hexagonal WN [P-6m2, hexagonal], +1% isotropic strain within the (10-10) plane
functional: SevenNet-0 (machine-learned potential)
remark: without LO-TO splitting
top optical phonon: 290 cm-1

monoclinic Sr2Ga2Al2TeS7 [Cm, monoclinic]
functional: r2SCAN meta-GGA
mean distance from Te to its 2 nearest neighbours: 2.589 Å
mean distance from S to its 2 nearest neighbours: 2.284 Å

trigonal CaCr2As2 [P-3m1, trigonal]
functional: DFT-LDA
remark: not the ground state; doubtful: it relaxed to a cell whose proportions differ from the given one's by over 8%
energy of formation: -0.35 eV/atom

trigonal MgZn5Se6 [P3m1, trigonal]
functional: r2SCAN meta-GGA
volume: 23.3 Å³/atom

orthorhombic CN2OS2 [P2_12_12_1, orthorhombic], at 4 GPa
functional: DFT-LDA
calculated smallest direct gap: 2.166 eV

CrFe4Co [F-43m]
functional: HSEsol
net moment: 2.76 μB/atom

SrYGa4 [F-43m]
functional: DFT (PBEsol)
density of states within about 0.4 eV of the Fermi level: 0.486 states/eV per atom
highest zone-centre vibration of the computed cell: 220.9 cm⁻¹

orthorhombic LaScS3 [Cmcm, orthorhombic]
functional: HSE06 hybrid DFT
calculated band gap: 1.27 eV

vacancy-ordered double perovskite Rb2SnCl6
functional: DFT (PBEsol)
volume: 28.6 Å³/atom
lab value: volume 28.94 Å³/atom (diffraction)

monoclinic ordered Sc0.8Ga0.2N [C2/m, monoclinic]
functional: DFT (PBEsol)
volume: 10.8 Å³/atom

orthorhombic Al4CO4 [Cmc2_1, orthorhombic], +1% isotropic strain within the (001) plane
functional: r²SCAN+D3(BJ)-ATM
volume: 12.4 Å³/atom
lab value: unstrained Al4CO4 (Cmc21): volume 12.46 Å³/atom (diffraction)

tetragonal RbNaZn2P2 [P4mm, tetragonal]
functional: PET-MAD-S 1.6 (machine-learned potential)
elastic constant C44: 14.55 GPa
Poisson's ratio (Hill average): 0.237
longitudinal speed of sound in a polycrystal: 3.947 km/s
transverse speed of sound in a polycrystal: 2.318 km/s
elastic Debye temperature: 270.6 K

orthorhombic ScSi2 [Cmcm, orthorhombic]
functional: MACE-MPA-0 (machine-learned potential)
volume: 16.5 Å³/atom
lab value: ScSi2 (P6/mmm): volume 14.97 Å³/atom (diffraction)

Sn3Si4C3 [R3m], +3% biaxial strain in the (0001) plane, other dimensions held
functional: DFT (PBEsol)
remark: doubtful
density of states within about 0.2 eV of the Fermi level: 0.203 states/eV per atom
energy relative to the unstrained cell: 16.71 meV/atom

CsK2RbAu2P2 [Pm], -1% biaxial strain in the (001) plane
functional: DFT (PBEsol)
lowest optical phonon at the zone centre (negative if imaginary): 43.68 cm⁻¹

orthorhombic VMnIrNi [Pmmm, orthorhombic]
functional: WC
remark: doubtful
net moment: 0.44 μB/atom

rhombohedral Sb2Te3 [R-3m], +1.6% uniaxial strain along [1-100]
functional: DFT-LDA
lowest optical phonon at the zone centre (negative if imaginary): 52.54 cm⁻¹

monoclinic NbO2 [C2/m, monoclinic]
functional: DFT (PBEsol)
lowest optical phonon at the zone centre (negative if imaginary): 88.73 cm⁻¹

cubic Ni3ZnC [Pm-3m, cubic], +0.8% isotropic strain within the (001) plane
functional: SCAN
density of states within about 0.2 eV of the Fermi level: 0.916 states/eV per atom

rhombohedral Sc4GaAl3N8 [R3m, rhombohedral]
functional: PET-MAD-S 1.6 (machine-learned potential)
volume: 9.9 Å³/atom

tetragonal Na2AgAsS4 [I-4, tetragonal]
functional: r2SCAN meta-GGA
calculated smallest direct gap: 1.500 eV

In3Al2N4As [R3m], -3% biaxial strain in the (10-10) plane
functional: PET-OMat-S (machine-learned potential)
lowest optical phonon at the zone centre (negative if imaginary): 37.98 cm⁻¹

In3GaP3As [Amm2], +1% biaxial strain in the (001) plane
functional: evGW0@r²SCAN
calculated band gap: 1.22 eV

monoclinic Cs3RbAu2P2 [Pm, monoclinic], +3% isotropic strain within the (001) plane
functional: r2SCAN meta-GGA
longest distance from P to its first shell of neighbours: 2.400 Å

inverse perovskite Sr3SnO
functional: r2SCAN meta-GGA
volume: 27.4 Å³/atom

LuSi2NbO8 [I-4m2]
functional: DFT-LDA
energy of formation: -3.25 eV/atom

trigonal LaAl2Si2 [P-3m1, trigonal]
functional: r2SCAN meta-GGA
phonon-limited resistivity at 300 K: 20.3 μΩ cm

rhombohedral MgIn2HfO6 [R3, rhombohedral]
functional: r2SCAN meta-GGA
volume: 12.1 Å³/atom

tetragonal Ba2HfSe4 [I4/mmm, tetragonal], +0.5% isotropic strain within the (001) plane
functional: DFT (PBEsol)
calculated smallest direct gap: 0.531 eV

hexagonal ZrSiC2 [P6_3mc, hexagonal]
functional: DFT (PBEsol)
remark: without LO-TO splitting
top optical phonon: 801 cm-1

cubic NiGe [P2_13, cubic]
functional: WC
remark: without LO-TO splitting
top optical phonon: 244 cm-1

rhombohedral ordered Si0.5Ge0.125Sn0.375 [R3m, rhombohedral], +1% isotropic strain within the (0001) plane
functional: DFT (PBEsol)
lowest optical phonon at the zone centre (negative if imaginary): 34.28 cm⁻¹